Calculated properties

crystal; space group; system; experimental value; theory; calculated electronic band gap [eV]
SSeV; -; nanosheet; -; PBE; 0.16
ordered CdS0.5Se0.5; R3m; -; -; HSE06; 1.71
ordered Mg0.25Zn0.75O; P3m1; under biaxial strain of -2% in the (0001) plane; Mg0.25Zn0.75O (alloy, P63mc): band gap 3.83 eV (film, optical absorption); HSE06@PBE; 2.99
rock-salt KCl; Fm-3m; -; band gap 8.4 eV (rocksalt); HSE06@PBE; 6.55